Pt2Pd3 (I4/mmm) was studied in HSE, where its average DOS within approximately ±0.4 eV of the Fermi level equals 1.254 states/eV per atom. The (100) surface of Y4SiSe3 (I4/mmm) (14.3 Å film) was studied in SG4 (remark: doubtful: it includes the strain energy of another functional's geometry), where its specific surface energy equals 0.72 J/m2. Within GGA-PBEsol, Ca2SnO4 (Pbam) is found to have an a of 5.729 Å, a length of lattice vector b of 9.665 Å and a unit-cell parameter c of 3.264 Å. As measured, it has a = 5.75, b = 9.699, c = 3.266 Å (orthorhombic Pb2PtO4-type, powder XRD, on the paper's own axes). Within r²SCAN, ordered Y2Ni4Al0.5Ga0.5Ge3 (I-42m) is found to have a V/N of 15.7 Å³/atom. Within HSE, substitutional C on the As site in SC16 GaAs (Pa-3) (12.5% C) is found to have a calculated HOMO-LUMO gap of 0.000 eV. Within HSE, a (100)-oriented SrCuNiF6 surface (C2) (5.4 Å film) is found to have a largest on-site spin moment of 1.756 μ_B. Within HSE, substitutional Ge on the Sb site in Mg2InSbN4 (Pmn2_1) (1 in 4) (remark: doubtful: it includes the strain energy of another functional's geometry) is found to have a ΔE_sub of 0.78 eV. The (110) surface of Hf2MnIr (P4/mmm) (9.0 Å film) was studied in PET-OMat-S (machine-learned potential), where its specific surface energy equals 2.04 J/m2. Within HSE, substitutional I on the Se site (next to 1 Ba, 3 Sn and 2 Sr) in ordered Ba0.5Sr0.5SnSe2 (P2/m) (1 in 16) is found to have a calculated largest spacing between adjacent energy levels near the Fermi level of 1.415 eV and a calculated HOMO-LUMO gap of 0.000 eV. Within MGGAC, a free-standing 2D crystal of Ga2Se5 (C2/m) (2 layers) is found to have a calculated minimum direct band gap of 2.398 eV. a (001)-oriented La3NPBi surface (P2_1/m) (9.3 Å film) was studied in HSE, where its IP equals 2.79 eV. K2NaBP2 (C2/m) was studied in MACE-MPA-0 (machine-learned potential), where its polycrystalline shear modulus in the Voigt-Reuss-Hill approximation equals 8.93 GPa, its Young's modulus E in the Hill approximation equals 23.53 GPa, its polycrystalline Poisson's ratio ν (Hill average) equals 0.318, its polycrystalline longitudinal elastic wave velocity v_l equals 4.313 km/s, its transverse sound velocity v_t of the polycrystalline aggregate equals 2.230 km/s and its Θ_D (elastic) equals 248.3 K.